First-principles data

Mg2AgF5 (space group Cmcm, #63), O incorporated on the F sublattice (OF) (site 3 of 3), 1 of 30 replaced
functional: HSE06
computed widest DOS gap near the Fermi level EF: 2.213 eV
computed energy of the lowest unoccupied state relative to the highest occupied state: 1.713 eV
total magnetic moment per cell: 1 μ_B
largest single-site spin moment (m_max): 0.459 μ_B

CsNaMg2Sb2 (space group P4mm, #99), Bi incorporated on the Sb sublattice (BiSb) (site 2 of 2), 1 of 8 replaced
functional: GLLB-SC
computed widest DOS gap near the Fermi level EF: 2.309 eV
computed energy of the lowest unoccupied state relative to the highest occupied state: 2.309 eV

Ba2LaNbO6 (space group R-3), neutral Nb-on-Ba antisite, 30-atom cell
functional: DD-r2SCANH
computed widest DOS gap near the Fermi level EF: 2.713 eV
computed energy of the lowest unoccupied state relative to the highest occupied state: 0.000 eV
total magnetic moment per cell: 1 μ_B
largest single-site spin moment (m_max): 0.694 μ_B

chalcopyrite CuAlS2
functional: PBEsol
computed widest DOS gap near the Fermi level EF: 1.760 eV
computed energy of the lowest unoccupied state relative to the highest occupied state: 1.760 eV
experiment: band gap 3.46 eV

MgCN2 (space group R-3m, #166), Ge incorporated on the Mg sublattice (GeMg), 1 of 13 replaced
functional: PBEsol
computed widest DOS gap near the Fermi level EF: 3.159 eV
computed energy of the lowest unoccupied state relative to the highest occupied state: 3.159 eV

Ag2CuAsO4 (space group P1, #1), Cd incorporated on the Cu sublattice (CdCu), x_Cd = 12.5%
functional: HSE06
computed widest DOS gap near the Fermi level EF: 0.904 eV
computed energy of the lowest unoccupied state relative to the highest occupied state: 0.000 eV

FrTl2Cl3 (space group I4/mmm, #139), neutral missing Cl atom (VCl) (next to 1 Fr and 5 Tl), supercell of 30 atoms
functional: DD-PBE0
computed widest DOS gap near the Fermi level EF: 3.092 eV
computed energy of the lowest unoccupied state relative to the highest occupied state: 1.686 eV
total magnetic moment per cell: 1 μ_B
largest single-site spin moment (m_max): 0.233 μ_B

Hf3Ti2S4Se6, neutral missing S atom (VS) (site 2 of 4) in a sheet, supercell of 30 atoms
functional: HSE06
computed widest DOS gap near the Fermi level EF: 1.075 eV
computed energy of the lowest unoccupied state relative to the highest occupied state: 0.000 eV